DFT results

Al16Ti7RuO40 (space group Fmm2) was studied in r²SCAN, where its volume per atom equals 10 Å3/atom.
Within r²SCAN+rVV10, Ta3S4 (space group P63/m) is found to have a volume per atom of 19 Å3/atom.
skippenite (Bi2TeSe2) (space group R-3m) was studied in rev-vdW-DF2, where its volume per atom equals 31 Å3/atom. Experimentally, it has a volume of 29.43 Å³/atom (diffraction).
Within r²SCAN, hcp hafnium metal (space group P6_3/mmc) (spin-unpolarized) is found to have a volume per atom of 22 Å3/atom. When Hf (P63/mmc) is measured, the volume is 22.38 Å³/atom (diffraction).
Within HSE06, HgGa4Sb4Te (space group R3m) is found to have a volume per atom of 30 Å3/atom.
MgHfN2 (space group R-3m) was studied in r²SCAN, where its volume per atom equals 11 Å3/atom.
Within r²SCAN, Sc6AsSe5 (space group C2/m) is found to have a volume per atom of 20 Å3/atom.
Within r²SCAN, Na3CuCl4 (space group Pmn2_1) is found to have a volume per atom of 26 Å3/atom.
Zr31AgGa16 (space group Fmm2) was studied in r²SCAN, where its volume per atom equals 20 Å3/atom.
Within r²SCAN+rVV10, Cu2ZnSiSeS3 (space group Pc) is found to have a volume per atom of 18 Å3/atom.
Rh6Pd5 (space group P-1) was studied in r²SCAN, where its volume per atom equals 14 Å3/atom.
Within r²SCAN, TaTc (space group Pm-3m) is found to have a volume per atom of 16 Å3/atom. Experimentally, TaTc (Pm-3m) has a volume of 15.96 Å³/atom (diffraction).